FeCu6GeS8 (F-43m, cubic), under biaxial strain of -1.6% in the (001) plane; DFT-PBEsol; density: 4.621 g/cm³; mean distance to the nearest neighbour: 2.220 Å; shortest distance from Fe to its first shell of neighbours: 2.171 Å; longest distance from Fe to its first shell of neighbours: 2.171 Å; strain normal to the (001) plane: 2.292 %
Sc2CuNaTe4 (P4/mmm, tetragonal); DFT-r2SCAN; volume: 25.7 Å³ per atom
In4SbAs3 (P-43m); MACE-MPA-0 (machine-learned potential); volume: 31.3 Å³ per atom
ordered Hf0.5Ti0.5O2 (R-3m, rhombohedral), at a pressure of 20 GPa; DFT-PBEsol; lattice constant a: 3.419 Å; lattice constant c: 16.41 Å; density: 8.710 g/cm³; mean distance to the nearest neighbour: 2.040 Å; shortest distance from Hf to its first shell of neighbours: 2.105 Å; longest distance from Hf to its first shell of neighbours: 2.126 Å [experiment: Hf0.5Ti0.5O2 (Pbcn) at ambient pressure: density = 7.21 g/cm³]
In6P5As (Pm), +3% biaxial strain in the (001) plane; PET-OMAD-S (machine-learned potential); volume: 27.0 Å³ per atom
AgMgN (Pnma, orthorhombic), uniaxially strained by +0.8% along [100]; DFT-PBEsol; volume: 12.9 Å³ per atom
Ni7Co2Mn3 (P2/m, monoclinic), under biaxial strain of -1.6% in the (001) plane; DFT-PBEsol; density of states within about 0.4 eV of the Fermi level: 1.260 states/eV per atom; spin polarisation near the Fermi level: 23.69 %; largest spin moment on one atom: 2.657 μB; energy relative to the unstrained cell: 7.488 meV/atom; mean in-plane stress, positive in tension: -7.283 GPa
Cu3Au-type MnPt3; DFT (LDA); volume: 14.1 Å³ per atom [experiment: volume = 14.83 Å³/atom (diffraction)]
Ca2AlTaO6 (P4/mmm); rSCAN (remark: doubtful); mean electron effective mass: 0.42 electron masses
WTiO5 (I4mm, tetragonal); MACE-MPA-0 (machine-learned potential) (remark: without LO-TO splitting); highest zone-center phonon frequency: 919 cm⁻¹
TiAg2Cs2Se4 (P4_2/mcm, tetragonal), using the Cs2Ag2TiS4 cell parameters; DFT-HSE06; calculated smallest direct gap: 2.467 eV
AlGaPAs (Pmm2, orthorhombic); rSCAN; volume: 21.7 Å³ per atom